DFT results

compound & symmetry & measured & theory & remark & E$_{form}$ [eV/atom] \\
\hline
BaSr$_{2}$ReO$_{6}$ & I4/m, No. 87 & - & DFT (PBEsol) & - & -2.4 \\
Br2 Cl2 Cs2 Pt1 & No. 25 & - & WC & doubtful: it includes the strain energy of another functional's geometry & -1.4 \\
Ca$_{3}$Au$_{9}$Sn$_{2}$ & C2/m, No. 12 & - & r2SCAN meta-GGA & - & -0.5 \\
La$_{2}$AgCu & P4/mmm, No. 123 & - & r2SCAN meta-GGA & - & -0.2 \\
LaSO & Cmce, No. 64 & - & r2SCAN+D4 & doubtful: it includes the strain energy of another functional's geometry & -3.0 \\
CaPtAs & P$\bar{6}$m2, No. 187 & - & r2SCAN+rVV10 & doubtful: it includes the strain energy of another functional's geometry & -1.1 \\
δ′-dititanium nitride & I4$_{1}$/amd, No. 141 & Ti2N (P42/mnm): formation enthalpy -397.4 kJ/mol (handbook value quoted as experimental) & r2SCAN+rVV10 & doubtful: it includes the strain energy of another functional's geometry & -1.5 \\
FeCo$_{3}$ & P$\bar{3}$m1, No. 164 & - & SevenNet-l3i5 (machine-learned potential) & - & 0.0 \\
Sr3Ca3As4P2 & P-62m & - & r2SCAN meta-GGA & - & -1.3 \\
Cu$_{2}$GeSSe$_{2}$ & Cmc2$_{1}$, No. 36 & - & PET-OMat-S (machine-learned potential) & - & -0.3 \\
HfMoN2 & P-6m2 & - & HSE06 hybrid DFT & - & -0.9 \\
Y$_{2}$AuP$_{2}$O & C2/m, No. 12 & - & DFT (PBEsol) & - & -1.8 \\